First-principles data

DFT-LDA run on NbO6Pb2Ru (space group P4/mmm) finished: density of states within about 0.2 eV of the Fermi level = 0.371 states/eV per atom, spin polarisation near the Fermi level = -22.37 %, largest spin moment on one atom = 0.660 μB
PBE+D3(BJ) run on BeBrCl (space group Ima2) finished: volume = 24.4 Å³/atom
SevenNet-0+D3(BJ) (machine-learned potential) run on OP2Si2 (space group Cmc21) finished: volume = 17.5 Å³/atom
DFT (PBE) run on Al2LuO6Sc (space group Pmma), at a pressure of 4 GPa finished: volume = 9.7 Å³/atom
PBE+D3(BJ) run on MoSe6Te2W3 (space group Pmm2), +2% axial strain in the [001] direction finished: lattice constant a = 3.326 Å, lattice constant b = 13.04 Å, lattice constant c = 5.884 Å, density = 8.960 g/cm³, mean distance to the nearest neighbour = 2.570 Å, shortest distance from W to its first shell of neighbours = 2.540 Å
r2SCAN meta-GGA run on GeSn (space group Imm2) finished: volume = 28.9 Å³/atom
r2SCAN meta-GGA run on InNaO (space group P4222) finished: density = 4.006 g/cm³, mean distance to the nearest neighbour = 2.187 Å, lattice constant a = 7.223 Å, lattice constant c = 4.887 Å, mean distance from the Na site to its 2 nearest neighbours = 2.175 Å
GW (G0W0@PBE) run on AlN (space group P63/mmc) finished: calculated smallest direct gap = 3.858 eV [measured: AlN (F-43m): smallest direct gap 5.93 eV (film, spectroscopic ellipsometry)]
SevenNet-l3i5 (machine-learned potential) run on NaLiTa2O6 (space group R32) finished: bulk modulus = 134 GPa
r2SCAN meta-GGA run on GeSnTe2 (space group Cm), sheared by +2.4% between the [001] and [010] axes (remark: doubtful: the gap is so narrow that the bands may be crossed or inverted) finished: calculated smallest direct gap = 0.352 eV
rVV10 run on Al2AsB4N5 (space group Cm) finished: formation energy = -0.78 eV/atom
PET-MAD-S 1.6 (machine-learned potential) run on hcp Fe (space group P63/mmc) finished: lowest optical phonon at the zone centre (negative if imaginary) = 247.4 cm⁻¹
DFT-LDA run on HfZrNb2O8 (space group P2), on the lattice of HfZrTi2O8 finished: calculated band gap = 0.00 eV
DFT-LDA run on Al2AsN (space group Pmn21), -1% axial strain in the [100] direction finished: calculated band gap = 0.00 eV
rev-vdW-DF2 run on GaGe2SbTe5 (space group P3m1) finished: volume = 28.4 Å³/atom
PBEsol+U run on VZrN2Cl (space group F222) finished: largest spin moment on one atom = 1.932 μB
revPBE run on alpha-MnS (space group Fm-3m) (remark: not the ground state) finished: volume = 17.6 Å³/atom [measured: volume 17.82 Å³/atom (diffraction)]
HSE06@PBE run on SnGeS2 (space group Pmc21) finished: calculated band gap = 1.30 eV
HSE06 hybrid DFT run on Ba3Ti2SnO9 (space group Cmm2) finished: calculated band gap = 3.91 eV
vdW-DF-cx run on Cs2CuF6 (space group Fm-3m), -2% axial strain in the [111] direction finished: density of states within about 0.2 eV of the Fermi level = 0.946 states/eV per atom, largest spin moment on one atom = 0.000 μB
r2SCAN meta-GGA run on HfO8Ru2Ti (space group P2/m), -1.2% axial strain in the [100] direction finished: lattice constant a = 4.567 Å, lattice constant b = 3.106 Å, lattice constant c = 9.325 Å, density = 6.986 g/cm³, mean distance to the nearest neighbour = 1.983 Å, shortest distance from Ti to its first shell of neighbours = 1.984 Å
optB88-vdW run on CuIrY4Zn2 (space group R-3m) (remark: doubtful: it includes the strain energy of another functional's geometry) finished: formation energy = -0.55 eV/atom
DFT-LDA run on MoSe4Ta, atomically thin sheet finished: work function = 5.67 eV
r²SCAN+D3(BJ) run on As4Cu6Hg3S12 (space group R3), -3% axial strain in the [0001] direction finished: electron effective mass = 0.14 m_e